DFT results

r2SCAN meta-GGA predicts that Ca2SnGeP4 [I-4] has a density ρ of 3.291 g/cm3, a ⟨d_NN⟩ of 2.479 Å, a lattice parameter a of 6.758 Å, a length of lattice vector c of 8.737 Å and a ⟨d⟩ from the Ca site to its 4 NNs of 2.885 Å.
PET-OMat-S (machine-learned potential) predicts that WPd3 [I4/mmm] (at 5 GPa) (remark: without LO-TO splitting) has an ω_max(Γ) of 218 cm-1.
HISS+SOC predicts that TaWMoN3 [R3] has an average volume per atom of 10.1 Å^3/atom.
SevenNet-l3i5 (machine-learned potential) predicts that Sb3Ga2N4As [R3m] has an average volume per atom of 19.9 Å^3/atom.
r2SCAN meta-GGA gives LaCu2P2 [I4/mmm] an average volume per atom of 17.1 Å^3/atom.
GGA-PBEsol predicts that Sc2TiN [Immm] (using the Sc2ZrN cell parameters) has a lowest ω_opt(Γ) (< 0 if imaginary) of 151.1 cm-1.
HSE06 hybrid DFT gives Ir2PtCuAl4 [C222] an average volume per atom of 13.7 Å^3/atom.
MACE-MPA-0 (machine-learned potential) predicts that W4Ru [I4/mmm] has a ΔE_f of 0.14 eV per atom.
r2SCAN meta-GGA gives RbPbSbCl6 [P312] (at 1.5 GPa) a relative volume change of -9.847 %.
HSE06 hybrid DFT gives Rb2PdS2 [Immm] a theoretical energy gap of 2.27 eV.
MACE-MPA-0 (machine-learned potential) predicts that Hf2Nb5VS12 [P1] has an elastic-constant Debye temperature T_D of 290.1 K.
PET-OMat-S (machine-learned potential) predicts that GaAl4As4Sb [I-4m2] has a G_VRH of 36.18 GPa, a polycrystalline Young's modulus (Hill) of 90.75 GPa, a single-crystal elastic constant C11 of 116.1 GPa, a single-crystal elastic constant C12 of 23.70 GPa, a single-crystal elastic constant C13 of 44.87 GPa and a single-crystal elastic constant C33 of 94.04 GPa.
MACE-MPA-0 (machine-learned potential) predicts that MgZn3O4 [P-4m2] (remark: without LO-TO splitting) has an ω_max(Γ) of 568 cm-1.
MACE-MPA-0 (machine-learned potential) predicts that rhombohedral KNbO3 [R3m] (remark: without LO-TO splitting) has an ω_max(Γ) of 572 cm-1. Experimentally, it has a highest zone-centre phonon of 600 cm⁻¹ (A1(TO) frequency).
rigid-ion Morse (force field) predicts that SrMg2Zr2O7 [Imm2] (remark: doubtful) has a bulk modulus B of 163 GPa.
HSE06 hybrid DFT predicts that stannite-type Cu2HgSnTe4 (+2.25% [110]/[001] shear strain) has a theoretical lowest direct bandgap of 0.344 eV.